Li5Ti8O16 (space group P1) | r2SCAN meta-GGA | bulk modulus: 166 GPa
TeSe2 (space group R-3) | r2SCAN meta-GGA | bulk modulus: 10 GPa
gadolinium titanate pyrochlore | r2SCAN meta-GGA | bulk modulus: 202 GPa [experiment: bulk modulus = 176 GPa (high-pressure X-ray diffraction)]
ZnFeO2 (space group P4_2/mmc) | r²SCAN+U | bulk modulus: 146 GPa
LiTiIrSi (space group F-43m) | r2SCAN meta-GGA | bulk modulus: 184 GPa
Cs5RbIn2Bi2As2 (space group Cm) | r²SCAN+rVV10 | bulk modulus: 14 GPa
VSi2 (vanadium disilicide) (space group Fddd) | DFT (PBEsol) | bulk modulus: 186 GPa [experiment: VSi2 (P6222): bulk modulus = 167.2 GPa (single crystal, Hill average of measured single-crystal elastic constants)]
ZnIn3SnN5 (space group P21) | r²SCAN+rVV10 | bulk modulus: 147 GPa
Sc3Hf4Ir4Pt3Sb7 (space group R3m) | r2SCAN meta-GGA | bulk modulus: 148 GPa
In4ZrTiSe10 (space group P1) | r²SCAN+rVV10 | bulk modulus: 47 GPa
Ag4Mn3O8 (space group R-3m) | r²SCAN+U | bulk modulus: 140 GPa
Sr5Ge2N6 (space group C2/c) | r2SCAN meta-GGA | bulk modulus: 82 GPa
ScZrTiB6 (space group P-6m2) | r2SCAN meta-GGA | bulk modulus: 231 GPa
Zr2GeN4 (space group Fd-3m) | r2SCAN meta-GGA | bulk modulus: 216 GPa
WO3 (tungsten trioxide) (space group P6_3) | r2SCAN meta-GGA | bulk modulus: 51 GPa [experiment: WO3 (P21/c): bulk modulus = 27 GPa]
KAsS2 (space group R-3) | r²SCAN+rVV10 | bulk modulus: 17 GPa
Ca2Cu3Zn14 (space group R-3m) | r2SCAN meta-GGA | bulk modulus: 89 GPa
Zn2SeS (space group R3m) | r²SCAN+rVV10 | bulk modulus: 74 GPa
Bi13O20 (space group I23) | r2SCAN meta-GGA | bulk modulus: 57 GPa
Fe3Rh (space group Fm-3m) | r2SCAN meta-GGA | bulk modulus: 205 GPa
CdZnTe2 (space group I-42d) | r²SCAN+rVV10 | bulk modulus: 47 GPa
2H-tungsten diselenide (space group P6_3/mmc) | r²SCAN+D4 | bulk modulus: 49 GPa [experiment: bulk modulus = 72 GPa]
MnTa2Si4N9 (space group P3m1) | r2SCAN meta-GGA | bulk modulus: 105 GPa
CoSnTa2O8 (space group C2/c) | r²SCAN+U | bulk modulus: 190 GPa